DFT results

formula  space group  functional  static relative permittivity  expt.
Al₅Ga₃O₁₆Zn₄  R32, #155  HSE06 hybrid DFT  9  -
B₂NdO₆Sc  R-3, #148  r2SCAN meta-GGA  16  -
Au₂Ba₄O₆W  P-3m1, #164  r2SCAN meta-GGA  20  -
Mg31Zn8GeO40  P4/m  r2SCAN meta-GGA  19  -
AlBiO₃  R-3, #148  r2SCAN meta-GGA  7  AlBiO3 (rhombohedral, R3c): static permittivity = 94.2 (ceramic, 298 K)
AlGaO₆Sc₂  P2₁/c, #14  r2SCAN meta-GGA  21  -
O₄SSr  P2₁/c, #14  HSE06 hybrid DFT  10  O4SSr (celestite, Pnma): static permittivity = 11.5 (at 1 MHz)
Lu₂O₇Si₂  Fd-3m, #227  r2SCAN meta-GGA  18  -
Rb4Tl2PbHg8CdS16  F222  r²SCAN+rVV10  9  -
Ba₂GaO₆Ta  Fm-3m, #225  r2SCAN meta-GGA  28  -
LuN₃W  C2/c, #15  r2SCAN meta-GGA  19  -
MoO₅Sr₂  P1, #1  HSE06 hybrid DFT  10  -
Al₃O₁₄Si₂Sr₃Ta  P321, #150  HSE06 hybrid DFT  11  -
Bi₂La₂Mg₃NiO₂₄Sr₄Ta₄  P-1, #2  r²SCAN, with HSE06's ε∞  37  -
LaTaO4  P2/c  r2SCAN meta-GGA  17  LaTaO4 (monoclinic P21/c): static permittivity = 21.2 (ceramic, 300 K, infrared reflectivity fit)
Ba₅O₉Sr₂  I4/mmm, #139  HSEsol  30  -
Gd₂O₆S  C2/c, #15  r²SCAN, with HSE06's ε∞  13  -
O₅Sc₂Ti  Cmc2₁, #36  r2SCAN meta-GGA  19  -
CeO₁₆Ti₇  Cm, #8  r2SCAN meta-GGA  35  -
RbCa23Zr3TaO32  Fmm2  r²SCAN0  12  -
Mg₃Nb₂O₈  C2/m, #12  r2SCAN meta-GGA  8  -